Q: What does r²SCAN give for SnGe3O8 (C2/m)?
A: The lattice parameter along the a axis is 8.956 Å, the unit-cell edge length b is 5.940 Å, the lattice parameter c is 4.514 Å, the theoretical density is 6.425 g/cc, the average distance from each atom to its closest neighbor is 1.903 Å and the interaxial angle β in the conventional cell is 90.81 degrees.

Q: What does HSE give for tetragonal CdZnGeSe4 (I-4)?
A: The lattice parameter along the a axis is 5.545 Å, the lattice parameter c is 11.84 Å, the theoretical density is 5.167 g/cc, the average distance from each atom to its closest neighbor is 2.434 Å, the minimum first-shell coordination distance d_min of Ge is 2.376 Å and the longest Ge–neighbour distance in the first coordination sphere is 2.376 Å.

Q: What does HSE give for tetragonal Ge3SnSe2Te2 (P4mm) (+0.8% [110] uniaxial strain)?
A: The lattice parameter along the a axis is 4.191 Å, the lattice parameter c is 12.04 Å, the theoretical density is 5.890 g/cc, the average distance from each atom to its closest neighbor is 2.713 Å, the minimum first-shell coordination distance d_min of Sn is 2.965 Å and the longest Sn–neighbour distance in the first coordination sphere is 3.146 Å.

Task: estimate the r²SCAN result for Hf3B2N (P-3m1) (-1.2% uniaxial strain along [0001]).
Answer: lattice parameter along the a axis 3.323 Å, lattice parameter c 8.177 Å, theoretical density 12.13 g/cc, average distance from each atom to its closest neighbor 2.342 Å, minimum first-shell coordination distance d_min of B 2.367 Å and longest B–neighbour distance in the first coordination sphere 2.376 Å

Task: estimate the r²SCAN result for tetragonal Sr3SnHf2O9 (P4/mmm) (at a pressure of 1.5 GPa).
Answer: lattice parameter along the a axis 4.087 Å, lattice parameter c 12.21 Å, theoretical density 7.184 g/cc and average distance from each atom to its closest neighbor 2.204 Å

Q: What does r²SCAN give for trigonal Co2Al2Si (P-3m1)?
A: The lattice parameter along the a axis is 3.861 Å, the lattice parameter c is 4.906 Å, the theoretical density is 5.242 g/cc and the average distance from each atom to its closest neighbor is 2.367 Å.

As measured, SnO2 (P42/mnm) has a = 4.74 Å and a density of 7 g/cm³ (cassiterite, synthetic).
Task: estimate the HSE result for rutile SnO2 (P4_2/mnm).
Answer: lattice parameter along the a axis 4.760 Å, lattice parameter c 3.193 Å, theoretical density 6.920 g/cc, average distance from each atom to its closest neighbor 2.060 Å, minimum first-shell coordination distance d_min of Sn 2.060 Å and longest Sn–neighbour distance in the first coordination sphere 2.062 Å

Q: What does r²SCAN give for Zr2W2N3 (C2/m)?
A: The lattice parameter along the a axis is 10.80 Å, the unit-cell edge length b is 3.088 Å, the lattice parameter c is 5.481 Å, the theoretical density is 11.35 g/cc, the average distance from each atom to its closest neighbor is 2.176 Å and the interaxial angle β in the conventional cell is 108.6 degrees.

When C5H5BrClN (Pca21) is measured, a = 14.274, b = 4.44, c = 10.581 Å (297 K, diffraction, on the paper's own axes).
Task: estimate the r2SCAN+D3(BJ) result for orthorhombic C5H5BrClN (Pca2_1) (at a pressure of 1.5 GPa).
Answer: lattice parameter along the a axis 14.18 Å, unit-cell edge length b 4.040 Å, lattice parameter c 10.30 Å, theoretical density 2.188 g/cc, average distance from each atom to its closest neighbor 1.221 Å and minimum first-shell coordination distance d_min of H 1.068 Å

Task: estimate the GGA-PBEsol result for tetragonal AgCu3Sn3 (I4mm) (remark: doubtful: the k-mesh, or the interpolation on it, may be too coarse).
Answer: lattice parameter along the a axis 3.199 Å and lattice parameter c 24.60 Å

Q: What does GGA-PBEsol give for tetragonal Ti2MnFeIr2Al2 (P-4m2)?
A: The lattice parameter along the a axis is 4.204 Å, the lattice parameter c is 5.931 Å, the theoretical density is 10.22 g/cc and the average distance from each atom to its closest neighbor is 2.570 Å.

Experiment gives ScNi2 (Fd-3m) at ambient pressure a = 6.906 Å (diffraction).
Task: estimate the r²SCAN result for cubic ScNi2 (Fd-3m) (at a pressure of 10 GPa).
Answer: lattice parameter along the a axis 6.725 Å, theoretical density 7.090 g/cc, average distance from each atom to its closest neighbor 2.514 Å, minimum first-shell coordination distance d_min of Ni 2.378 Å, longest Ni–neighbour distance in the first coordination sphere 2.378 Å and dilatation ΔV/V -5.580 %

Q: What does r2SCAN+rVV10 give for Ti2NbMoS8 (Pmm2) (+1% uniaxial strain along [100])?
A: The lattice parameter along the a axis is 3.332 Å, the unit-cell edge length b is 12.13 Å, the lattice parameter c is 5.703 Å, the theoretical density is 3.897 g/cc, the average distance from each atom to its closest neighbor is 2.428 Å and the minimum first-shell coordination distance d_min of S is 2.417 Å.

Task: estimate the GGA-PBEsol result for cubic ZrNbMnFe (F-43m).
Answer: lattice parameter along the a axis 6.150 Å, theoretical density 8.419 g/cc and average distance from each atom to its closest neighbor 2.663 Å

Task: estimate the r²SCAN result for orthorhombic Ti8SnGeN4O2 (Imm2) ((001) in-plane biaxial strain of -3.6%).
Answer: lattice parameter along the a axis 2.930 Å, unit-cell edge length b 22.47 Å, lattice parameter c 5.417 Å, theoretical density 6.167 g/cc, average distance from each atom to its closest neighbor 2.141 Å and minimum first-shell coordination distance d_min of O 2.177 Å

Experimentally, CO2 (dry ice, Pa-3) at ambient pressure has a density of 1560 kg/m³.
Task: estimate the HSE06+D3 result for tetragonal CO2 (P4_2/mnm) (at a pressure of 2 GPa).
Answer: lattice parameter along the a axis 4.091 Å, lattice parameter c 4.611 Å, theoretical density 1.894 g/cc, average distance from each atom to its closest neighbor 1.161 Å, minimum first-shell coordination distance d_min of O 1.161 Å and longest O–neighbour distance in the first coordination sphere 1.161 Å

Task: estimate the GGA-PBEsol result for triclinic Au5BiS4 (P-1).
Answer: lattice parameter along the a axis 4.100 Å, unit-cell edge length b 7.632 Å, lattice parameter c 7.702 Å, theoretical density 9.877 g/cc and average distance from each atom to its closest neighbor 2.363 Å

Task: estimate the r2SCAN+rVV10 result for WTiTe4 (Cmm2).
Answer: lattice parameter along the a axis 3.631 Å, unit-cell edge length b 14.12 Å, lattice parameter c 6.322 Å, theoretical density 7.605 g/cc and average distance from each atom to its closest neighbor 2.741 Å

Task: estimate the r²SCAN result for tetragonal Ga4AlAs5 (I-4).
Answer: lattice parameter along the a axis 8.965 Å, lattice parameter c 5.669 Å, theoretical density 4.961 g/cc, average distance from each atom to its closest neighbor 2.454 Å, minimum first-shell coordination distance d_min of Al 2.454 Å and longest Al–neighbour distance in the first coordination sphere 2.454 Å

Q: What does r²SCAN give for orthorhombic Zr3NiO (Cmcm)?
A: The lattice parameter along the a axis is 3.335 Å, the unit-cell edge length b is 10.95 Å, the lattice parameter c is 8.788 Å, the theoretical density is 7.212 g/cc, the average distance from each atom to its closest neighbor is 2.366 Å and the minimum first-shell coordination distance d_min of Ni is 2.649 Å.

Q: What does HSE give for orthorhombic Ga3Al4As6Sb (Imm2)?
A: The lattice parameter along the a axis is 4.066 Å, the unit-cell edge length b is 4.067 Å, the lattice parameter c is 40.17 Å, the theoretical density is 4.442 g/cc and the average distance from each atom to its closest neighbor is 2.478 Å.

Task: estimate the r²SCAN result for orthorhombic Ir4AgCu (Amm2).
Answer: lattice parameter along the a axis 4.488 Å, unit-cell edge length b 8.044 Å, lattice parameter c 4.754 Å, theoretical density 18.19 g/cc, average distance from each atom to its closest neighbor 2.622 Å and minimum first-shell coordination distance d_min of Ag 2.684 Å

Task: estimate the HSE result for orthorhombic Cs2Cu2ZrTe4 (C222).
Answer: lattice parameter along the a axis 6.287 Å, unit-cell edge length b 15.72 Å, lattice parameter c 6.337 Å, theoretical density 5.274 g/cc and average distance from each atom to its closest neighbor 2.962 Å

Task: estimate the r2SCAN+D3(BJ) result for triclinic TaMo4Se10 (P1) (at a pressure of 4.5 GPa).
Answer: lattice parameter along the a axis 5.721 Å, unit-cell edge length b 6.351 Å, lattice parameter c 8.736 Å, theoretical density 7.863 g/cc, average distance from each atom to its closest neighbor 2.510 Å and minimum first-shell coordination distance d_min of Ta 2.535 Å

Task: estimate the r²SCAN result for orthorhombic SnSi2O6 (C222) ((001) in-plane biaxial strain of +2.4%).
Answer: lattice parameter along the a axis 5.313 Å, unit-cell edge length b 9.784 Å, lattice parameter c 5.677 Å, theoretical density 3.049 g/cc, average distance from each atom to its closest neighbor 1.652 Å and minimum first-shell coordination distance d_min of O 1.617 Å

Task: estimate the GGA-PBEsol result for orthorhombic IrCo5Ag2 (Amm2) (-0.5% [001] uniaxial strain).
Answer: lattice parameter along the a axis 4.196 Å, unit-cell edge length b 5.450 Å, lattice parameter c 8.835 Å, theoretical density 11.55 g/cc, average distance from each atom to its closest neighbor 2.462 Å and minimum first-shell coordination distance d_min of Co 2.376 Å

Q: What does GGA-PBEsol give for monoclinic Ag2CuS2 (P2_1/c)?
A: The lattice parameter along the a axis is 3.436 Å, the unit-cell edge length b is 8.227 Å, the lattice parameter c is 6.405 Å, the theoretical density is 6.589 g/cc, the average distance from each atom to its closest neighbor is 2.363 Å and the interaxial angle β in the conventional cell is 107.1 degrees.

Experiment gives Ba2ZrO4 (I4/mmm) a = 4.205, c = 13.587 Å (diffraction).
Q: What does HSE give for Ruddlesden-Popper Ba2ZrO4 (I4/mmm)?
A: The lattice parameter along the a axis is 4.187 Å, the lattice parameter c is 13.42 Å, the theoretical density is 6.069 g/cc, the average distance from each atom to its closest neighbor is 2.249 Å and the longest Ba–neighbour distance in the first coordination sphere is 2.964 Å.

Q: What does GGA-PBEsol give for orthorhombic Mn5Pt (Cmmm)?
A: The lattice parameter along the a axis is 3.616 Å, the unit-cell edge length b is 10.76 Å, the lattice parameter c is 3.603 Å, the theoretical density is 11.13 g/cc, the average distance from each atom to its closest neighbor is 2.487 Å and the minimum first-shell coordination distance d_min of Pt is 2.552 Å.

Task: estimate the HSE result for hexagonal Pb3Si3N8 (P-6) ((0001) in-plane biaxial strain of +0.8%).
Answer: lattice parameter along the a axis 8.411 Å, lattice parameter c 3.182 Å, theoretical density 6.966 g/cc, average distance from each atom to its closest neighbor 1.844 Å, minimum first-shell coordination distance d_min of Pb 2.072 Å and longest Pb–neighbour distance in the first coordination sphere 2.197 Å

Experimentally, unstrained Cs2KTiF6 (Fm-3m) has a = 9.115 Å (diffraction).
Task: estimate the r²SCAN result for Cs2KTiF6 (Fm-3m) (-2.25% biaxial strain in the (111) plane).
Answer: lattice parameter along the a axis 9.041 Å, theoretical density 4.202 g/cc, average distance from each atom to its closest neighbor 2.271 Å, minimum first-shell coordination distance d_min of Ti 1.979 Å, longest Ti–neighbour distance in the first coordination sphere 1.979 Å and strain perpendicular to the (111) plane 2.647 %

As measured, Al2SiO5 (P-1) has a = 7.126, b = 7.852, c = 5.572 Å (single crystal, single-crystal X-ray diffraction, on the paper's own axes). As measured, unstrained Al2SiO5 (kyanite, P-1) has a density of 3.63 g/cm³ (specific gravity of mineral).
Task: estimate the r²SCAN result for kyanite (Al2SiO5) (P-1) ((001) in-plane biaxial strain of +2%).
Answer: lattice parameter along the a axis 5.679 Å, unit-cell edge length b 7.265 Å, lattice parameter c 7.781 Å, theoretical density 3.568 g/cc and average distance from each atom to its closest neighbor 1.718 Å